{"formula": "CuAgS", "sg": "C2/m, no. 12", "xc": "rVV10", "volume per atom [A^3/atom]": 17, "measured": "CuAgS (Pmc21): volume = 17.63 Å³/atom (120 K, diffraction)"}
{"formula": "Ga5P2AsBi2", "sg": "C2, no. 5", "xc": "DFT (r2SCAN)", "volume per atom [A^3/atom]": 25}
{"formula": "ordered Hf0.2Zr0.8S0.6Se1.4", "sg": "P3m1, no. 156", "case": "+3% strain applied along the [11-20] axis", "xc": "rVV10", "volume per atom [A^3/atom]": 26}
{"formula": "Ba6HfO8", "sg": "Fm-3m, no. 225", "xc": "DFT (PBEsol)", "volume per atom [A^3/atom]": 20}